Computed values

| compound | symmetry | system | expt. | functional | remark | result |
|---|---|---|---|---|---|---|
| Pt5Au | No. 123 | (110) surface plane, 3.9 Å thick | - | hybrid DFT (HSE06) | - | calculated band gap 0.00 eV |
| Ba2InO3Br | No. 129 | (100) surface plane, 8.5 Å thick | - | hybrid DFT (HSE06) | - | mean distance to the nearest neighbour 2.408 Å; distance between the film's outermost nuclei 7.216 Å; shortest distance between two atoms 2.036 Å |
| LaTlSeTe | No. 160 | (11-20) surface plane, 6.7 Å thick | - | DFT-PBEsol | - | electron affinity 3.29 eV |
| zinc titanium nitride (ZnTiN2) | No. 122 | neutral vacant Ti site (Va_Ti), 40-atom host supercell, chemical potentials taken from the elemental phases | - | SevenNet-l3i5 (machine-learned potential) | - | formation energy 9.34 eV |
| SrLaAu3 | No. 63 | (001) surface plane, 9.1 Å thick | - | r2SCAN+SOC | doubtful: it includes the strain energy of another functional's geometry | surface energy 0.92 J/m2 |
| scheelite-type ScVO4 | I41/a | Se substituting for V, 1 in 8 | undoped ScVO4 (I41/amd): optical gap = 3.49 eV (77 K, lowest band of the luminescence excitation spectrum) | r2SCAN+rVV10 | - | calculated widest gap near the Fermi level 2.442 eV; calculated gap between filled and empty levels 0.018 eV |
| CoPt2Ni2Si4 | P3m1 | (11-20) surface, 7.8 Å film | - | DFT-PBEsol | - | work function 5.04 eV |
| AgCu7 | No. 69 | Ag-site Au (Au_Ag), 1 out of 4 | - | DFT (r2SCAN) | - | density of states within about 0.4 eV of the Fermi level 0.285 states/eV per atom |
| barium hexafluoroplumbate (BaPbF6) | No. 148 | (11-20) surface plane, 3.7 Å thick | - | mBEEF | - | electron affinity 5.49 eV |
| MgSc5N6 | No. 12 | (010) surface plane, 4.7 Å thick | - | DFT (r2SCAN) | - | density of states within about 0.2 eV of the Fermi level 0.430 states/eV per atom |
| Ag5InSn | No. 15 | - | - | OFR2 | - | density of states within about 0.4 eV of the Fermi level 0.264 states/eV per atom |
| TlGeVCl6 | No. 149 | neutral interstitial O (O_i), supercell of 27 atoms | - | GAM | - | net spin moment of the cell 3.999 μB; largest spin moment on one atom 1.797 μB |